Formula; Symmetry; Case; Functional; Remark; Result; experiment
Na3LuSi2O6(OH)2; C2/c; -; r2SCAN; -; total magnetic moment per atom 0.00 μB/atom; -
Cs2GeSbAs; C2/m; -; DD-r2SCANH with spin-orbit coupling; -; DD-r²SCANH direct–fundamental gap difference E_g,dir − E_g 0.24 eV; -
vacancy-ordered double perovskite Cs2SnBr6; Fm-3m; -; r2SCAN+rVV10; without LO-TO splitting; highest phonon wavenumber at q = 0 (without LO–TO splitting) 211 cm^-1; highest zone-centre phonon = 222 cm⁻¹ (298 K, nu3 (t1u) mode)
Bi2CdSe3Br2; C2/m; -; r2SCAN; -; calculated band-gap energy 1.38 eV; -
Sr2(S2O7)(SO4); P1; -; r2SCAN+rVV10; -; atomic volume 14.3 Å3/atom; -
BaSr2Au; R-3m; -; anisotropic Eliashberg theory in PBEsol; -; T_c (aniso. Eliashberg) 0.0 K; -
NaLi2PS4; I-42m; temperature: 300; Boltzmann equation in PET-MAD, on a structure that the potential relaxed and DFT didn't; -; "coherence (tunnelling) conductivity normalised to total κ_L at room temperature (BTE, MLIP force constants) 20 %; τ_4ph⁻¹/τ_tot⁻¹ for heat-carrying phonons at room temperature (machine-learned potential, Boltzmann equation) 28 %; Λ at κ_cum/κ_L = 0.5 (MLP-based phonon BTE, 300 K) 4.0 nm"; -
InVO4; I41/a; -; r2SCAN; -; atomic volume 10.9 Å3/atom; InVO4 (Cmcm): volume = 13.53 Å³/atom (diffraction)
AlSeBr; P21/c; -; HSE06; -; calculated lowest direct bandgap 4.58 eV; -
LaInSb2; Cmcm; -; r2SCAN; -; r2SCAN square-wire resistivity ρ (w = 8 nm, T = 300 K) 24.4 micro-ohm cm; -
Na2ZnSnS4; I-42m; -; r2SCAN+rVV10, Reuss's bound at 300 K; -; Reuss bulk modulus at room temperature from dispersion-corrected r2SCAN 31 GPa; -
GdAsP4; P21/m; -; r2SCAN; -; enthalpy of formation -0.62 eV per atom; -
CsI3Br; P-6m2; -; r2SCAN+rVV10; -; "width of the transparency window above the lowest plasmon 1.67 eV; photon-energy span of the hyperbolic band 4.06 eV; C* 1; CIE 1976 lightness (L*) 68; colour coordinate a* 0.00; colour coordinate b* 1"; -
Ca4Ge3Si2O14; P321; -; r2SCAN; -; total magnetic moment per atom 0.00 μB/atom; -
NaTaB4; P6/mmm; -; r2SCAN; -; calculated band-gap energy 0.00 eV; -
LuUC2; R-3m; -; PBEsol; -; total magnetic moment per atom 0.00 μB/atom; -
Ga2GeTe; Pmc21; -; r2SCAN+rVV10, averaged at 300 K; -; avg. m_h* 0.71 m₀; -
BaSi5; P6/mmm; -; PBEsol; -; total magnetic moment per atom 0.00 μB/atom; -
LiMgH3; R3c; -; r2SCAN; -; "ion-clamped dielectric constant 3.61; min. optical phonon freq. (Γ point) 203 cm^-1; highest optical phonon frequency for q → 0 including the nonanalytic term 1430 cm^-1; mean polar phonon frequency 607 cm^-1"; -
Ti2O3F; Pnnm; -; r2SCAN+rVV10; -; calculated band-gap energy 0.00 eV; -
Ni3CdH; Pm-3m; -; r2SCAN; -; "maximum zone-center phonon frequency without the nonanalytic correction 607 cm^-1; wavenumber of the softest optical phonon 140 cm^-1; ν(H) for oscillation in unison with its own images 603 cm^-1"; -
Ba3W2O9; Cm; spin polarization neglected; r2SCAN; -; enthalpy of formation -2.92 eV per atom; -
GaSnO(BO3); Pnma; -; r2SCAN; -; "electron DOS mass 5.60 m₀; electron effective mass in the lightest direction 0.47 m₀; maximum directional electron effective mass 3.43 m₀; splitting between the lowest and next conduction bands at the conduction band minimum 0.58 eV; hole density-of-states effective mass 2.09 m₀; m_h* along the lightest direction 1.03 m₀"; -
NaNbWO6; R3; -; r2SCAN; without LO-TO splitting; highest phonon wavenumber at q = 0 (without LO–TO splitting) 996 cm^-1; -